We ran PBEsol on the (11-20) surface plane of hexagonal Fe2AsI (space group P-6m2, hexagonal) (3.7 Å slab) and found that its DOS near EF (about ±0.2 eV) is 1.153 states/eV per atom, its spin polarization around the Fermi energy is -79.01 % and its largest local magnetic moment (spin contribution) is 2.369 μ_B. We ran PBE on an As substitutional on Se (As_Se) in a sheet of SiSSe (1-in-12 replacement) and found that its largest local magnetic moment (spin contribution) is 0.112 μ_B. We ran PBEsol on tetragonal Hf2ZrCN2 (space group I4mm, tetragonal) and found that its c33 is 573.0 GPa, its c44 is 162.3 GPa, its Voigt-Reuss-Hill Poisson ratio ν_VRH is 0.218, its longitudinal wave velocity of the polycrystalline aggregate is 6.758 km/s, its transverse acoustic velocity vT in polycrystalline form is 4.058 km/s and its Debye temperature from elastic constants is 587.2 K. When the (1 1 0) surface plane of gallium monophosphide (7.7 Å slab) is calculated with revPBE, the E_vac − E_VBM is 5.3 eV. Measurements on it find an ionisation energy of 6.01 eV ((110) face). When a neutral Se vacancy (V_Se) (site 6 of 6) in trigonal W3MoS2Se6 (space group P3m1, trigonal) (pure-element reservoirs, 36-atom supercell) is calculated with PBE+D3(BJ), the defect formation enthalpy ΔHf is 3.0 eV. When triclinic La9Pd2Pt4 (space group P1, triclinic) is calculated with SevenNet-l3i5 (machine-learned potential), the G_VRH is 5.79 GPa, the VRH-averaged elastic modulus E is 16.72 GPa, the highest zone-center phonon frequency of the computed cell is 116.5 cm^-1, the ΔE_mix vs. R-3 La3Pt2 and R-3 La3Pd2 is -1.388 meV/atom, the Voigt-Reuss-Hill Poisson ratio ν_VRH is 0.444 and the longitudinal wave velocity of the polycrystalline aggregate is 2.552 km/s. When tetragonal CaMn2Ge2 (space group I4/mmm, tetragonal) is calculated with MACE-MPA-0 (machine-learned potential), the average volume per atom is 18 Å3/atom. As measured, it has a volume of 18.92 Å³/atom (diffraction). We ran PBE on a neutral Hf-on-Sr antisite defect (Hf_Sr) in a sheet of SrHfSe6 (32 atoms/cell) and found that its DOS near EF (about ±0.4 eV) is 0.236 states/eV per atom. We ran Stillinger-Weber (force field) on cubic Hg4TeS3 (space group P-43m, cubic) and found that its average volume per atom is 27 Å3/atom. When the (0 1 0) surface plane of monoclinic Sb4Se3Te3 (space group C2/m, monoclinic) (4.2 Å slab) is calculated with revPBE (remark: doubtful: it includes the strain energy of another functional's geometry), the surface formation energy is 0.0 J/m^2. When a sheet of InTe (space group P-6m2) (2 layers) is calculated with LDA, the conduction-band effective mass is 0.11 m₀. We ran PBE on the (0 0 1) surface plane of tetragonal HfTa2C3 (space group I4/mmm, tetragonal) (6.7 Å slab) (remark: doubtful) and found that its DOS near EF (about ±0.2 eV) is 0.220 states/eV per atom. When a neutral Sb vacancy (V_Sb) (next to 3 Ga and 1 In) in trigonal InGa2Sb3 (space group P3m1, trigonal) (24 atoms/cell) is calculated with PBE+D3(BJ), the calculated electronic gap between occupied and empty levels is 0.000 eV. We ran LDA on rhombohedral ZrSiC2 (space group R3m, rhombohedral) and found that its conduction-band effective mass is 0.47 m₀. When monoclinic Mg3In2SiO8 (space group Cm, monoclinic) is calculated with SevenNet-0 (machine-learned potential), the formation energy is -2.3 eV atom⁻¹. We ran PBE on the (0 0 1) surface plane of eta-AuSn4 (space group Ccce, orthorhombic) (12.9 Å slab) and found that its DOS near EF (about ±0.2 eV) is 0.473 states/eV per atom. We ran LDA on a vanadium substitutional on Zr in monoclinic zirconium trisulphide (space group P2_1/m, monoclinic) (+2% equibiaxial strain parallel to (001), V doping level 12.5%) and found that its calculated width of the largest electronic gap close to EF is 0.552 eV and its calculated electronic gap between occupied and empty levels is 0.552 eV. Experiment gives undoped ZrS3 (monoclinic, P21/m) an optical gap of 2.17 eV (single crystal, optical transmission). We ran PBE+D3(BJ) on cubic Sn3SiGe4 (space group P-43m, cubic) (remark: doubtful) and found that its DOS near EF (about ±0.4 eV) is 0.050 states/eV per atom. When a neutral native W interstitial (W_i) in trigonal WMoSe2Te2 (space group P3m1, trigonal) (biaxially strained by +2.25% in the (0001) plane, cell of 24 atoms) is calculated with LDA (remark: doubtful), the total magnetic moment per cell is 0.025 μ_B and the largest local magnetic moment (spin contribution) is 0.013 μ_B. When an atomically thin sheet of monoclinic In5GaSe4S2 (space group Cm, monoclinic) (1 monolayer) is calculated with PBEsol+D3(BJ), the calculated energy gap is 1.5 eV. When the (1 1 0) surface plane of chalcopyrite copper aluminum selenide (4.0 Å slab) is calculated with r²SCAN0, the E_vac − E_VBM is 7.2 eV. We ran PBEsol on rhombohedral NaLiTa2O6 (space group R3, rhombohedral) (remark: doubtful: it includes the strain energy of another functional's geometry) and found that its formation energy is -2.7 eV atom⁻¹. We ran PBEsol on orthorhombic nickel monophosphide (space group Pbca, orthorhombic) and found that its average volume per atom is 12 Å3/atom. In experiments on NiP (Pbca), the volume is 12.72 Å³/atom (diffraction). We ran PBE on hcp nickel and found that its magnetic moment is 0.6 μB/atom. When Ni (Fm-3m) is measured, the saturation moment per atom is 0.616 μB. When monoclinic Ba2SrCdFe2O6 (space group C2/m, monoclinic) is calculated with PBE, the theoretical density is 5.983 g/cm³, the average distance from each atom to its closest neighbor is 2.158 Å, the a-axis lattice constant is 9.423 Å, the length of lattice vector b is 5.834 Å, the length of lattice vector c is 6.940 Å and the angle β between the conventional lattice vectors a and c is 96.94 degrees. When trigonal Pb3S2Se (space group P-3m1, trigonal) is calculated with TPSS (remark: doubtful: the gap is so narrow that the bands may be inverted), the direction-averaged hole mass mh (harmonic mean) is 0.109 m₀. We ran PBEsol on the (0 1 0) surface plane of monoclinic Si2GeN4 (space group P2_1/m, monoclinic) (4.4 Å slab) and found that its calculated direct gap Eg,dir is 0.785 eV. We ran PBEsol on rhombohedral Fe2Ni3 (space group R-3m, rhombohedral) and found that its DOS near EF (about ±0.2 eV) is 0.881 states/eV per atom, its spin polarization around the Fermi energy is -47.10 % and its largest local magnetic moment (spin contribution) is 2.435 μ_B. When an Au substitutional on Al (Au_Al) in cubic HfAl2 (space group Fd-3m, cubic) (3.12% Au doping) is calculated with PBE, the DOS near EF (about ±0.4 eV) is 0.376 states/eV per atom. We ran PBEsol on a neutral Se vacancy (V_Se) (site 2 of 3) in trigonal Zn2SSe (space group P3m1, trigonal) (36 atoms/cell) and found that its average outward relaxation of the first-neighbor shell around the defect is -0.345 Å and its maximum atomic displacement in the host lattice is 0.522 Å. We ran PBE+D3(BJ) on an atomically thin sheet of monoclinic Sn3SSe5 (space group Cm, monoclinic) (1 monolayer) and found that its calculated direct gap Eg,dir is 0.795 eV. Measurements on bulk Sn3SSe5 (alloy, P-3m1) find an optical gap of 1.41 eV (300 K, piezoreflectance). When hcp scandium (space group P6_3/mmc, hexagonal) is calculated with LDA, the DOS near EF (about ±0.2 eV) is 2.038 states/eV per atom and the mean Fermi velocity ⟨vF⟩ is 2.260 10⁵ m/s.